Computed values

With HSE, we obtain for Zn₈NiP₁₅ (P1, #1) a calculated widest band gap in the vicinity of the Fermi level of 0.557 eV and a calculated energy gap between occupied and unoccupied states of 0.000 eV.
With r²SCAN, we obtain for chalcopyrite zinc silicon phosphide (I4̄2d, #122) a C44 of 78.00 GPa, a Poisson's ratio (Hill) of 0.237, a polycrystalline longitudinal elastic wave velocity vl of 7.160 km s⁻¹, a S-wave velocity of the polycrystalline material of 4.205 km s⁻¹ and a Debye temperature (elastic) of 521.0 K. As measured, it has a Debye temperature of 445.2 K (calorimetric, extrapolated to 0 K).
With optPBE-vdW, we obtain for the (101̄1) surface of HfV₆Sn₆ (P6/mmm, #191) (12.4 Å slab) (remark: doubtful: it includes the strain energy of another functional's geometry) a surface energy of 1.4 J/m^2.
With HSE, we obtain for a neutral vacant Te site (next to 1 Ca, 2 Pb and 3 Sr) in Sr₂CaPbTe₄ (P2/m, #10) (32-site supercell) a calculated widest band gap in the vicinity of the Fermi level of 1.290 eV and a calculated energy gap between occupied and unoccupied states of 1.290 eV.
Calculations on the neutral H interstitial in LaFeAl₁₁ (P1̄, #2) (26-site supercell) with OFR2 yield a DOS near EF (about ±0.4 eV) of 0.441 states/eV per atom.
Calculations on N substituting for O (site 1 of 3) in Mg5ZnO6 (R32) (1 in 24) with HSE (remark: doubtful) yield a calculated widest band gap in the vicinity of the Fermi level of 2.429 eV.
With r²SCAN, we obtain for the (100) surface of Sr₂Cu₂ZnO₂S₂ (I4/mmm, #139) (7.9 Å slab) a calculated smallest valence-to-conduction band gap at the same k-point of 1.096 eV.
With r²SCAN, we obtain for the (11-20) surface of BaTlSb (P63mc) (9.7 Å film) a CBM depth below vacuum of 2.5 eV.
Calculations on Ti substituting for W in TaW2Mo2 (R-3m) (1 in 14) with r²SCAN yield a DOS near EF (about ±0.4 eV) of 0.431 states/eV per atom.
With r²SCAN+D3(BJ)-ATM, we obtain for a Ta dopant on a Ge site (site 2 of 2) in germanium nitride (P31c, #159) (1/12 substitution) a substitution energy of 0.0 eV.
Calculations on the (010) surface of K₂AuAgO₄ (Amm2, #38) (4.3 Å slab) with GGA-PBEsol yield a surface energy of 0.2 J/m^2.
Calculations on neutral interstitial In in Zr₄InN₃ (P6₃/mmc, #194) (48-atom cell, chemical potentials of the pure elements) with LDA (remark: doubtful: it includes the strain energy of another functional's geometry) yield a formation energy E_f of 3.2 eV.
With PET-OMAD-S+D3(BJ) (machine-learned potential), we obtain for CsRbPbCd2Se4 (Cm) a S-wave velocity of the polycrystalline material of 1.631 km s⁻¹ and a Debye temperature (elastic) of 175.4 K.
Calculations on an Al dopant on a N site in silver tetracyanoborate (P4̄3m, #215) (1/16 substitution) with GGA-PBEsol yield a substitution energy of 4.4 eV.
With r²SCAN, we obtain for neutral Cr on the Nb site in Nb₂MoCrN₄ (C2/m, #12) (32-atom cell, chemical potentials of the pure elements) (remark: doubtful) a formation energy E_f of 1.9 eV.
Calculations on the (010) surface of In₃Al₂P₅ (Cm, #8) (4.0 Å slab) with r²SCAN yield a calculated smallest valence-to-conduction band gap at the same k-point of 2.439 eV. In the lab, In3Al2P5 (alloy, P63mc) shows a band gap of 2.23 eV (nanostructure, 300 K, photoluminescence).
With r²SCAN, we obtain for a Se dopant on a Cu site in La₂Cu₂O₅ (Pbam, #55) (1/8 substitution) a lattice constant a of 5.500 Å, a unit-cell parameter b of 10.57 Å, a lattice parameter c of 3.886 Å and a volume change per atom of 1.560 %.
With PET-OMAD-S (machine-learned potential), we obtain for a Mg dopant on a Ti site (site 2 of 2) in D024 TiPd₃ (1/12 substitution) a substitution energy of 0.2 eV.
With r²SCAN, we obtain for a Fe dopant on a Ge site in Ti₂GeO₆ (C2/c, #15) (1/4 substitution) (remark: doubtful: it includes the strain energy of another functional's geometry) a substitution energy of 2.3 eV.
With HSE, we obtain for the (001) surface of AuO (C2/c, #15) (7.7 Å slab) a calculated energy gap of 0.0 eV.
With MACE-MPA-0 (machine-learned potential), we obtain for a neutral vacant Ca site in CaTl₂O₄ (Cmcm, #63) (42-atom cell, chemical potentials of the pure elements) a formation energy E_f of 7.6 eV.
With revPBE0, we obtain for beryllium oxide (P6₃/m, #176) a calculated widest band gap in the vicinity of the Fermi level of 9.178 eV and a calculated energy gap between occupied and unoccupied states of 9.178 eV. In the lab, BeO (bromellite, P63mc) shows a band gap of 10.2 eV.
Calculations on Cr₃MoFe₁₆Rh₄ (P4̄3m, #215) with r²SCAN (remark: doubtful) yield a volume per atom of 13 Å³ per atom.
Calculations on the (110) surface of half-Heusler TiRhSb (F4̄3m, #216) (4.3 Å slab) with BEEF-vdW yield an IP of 4.5 eV.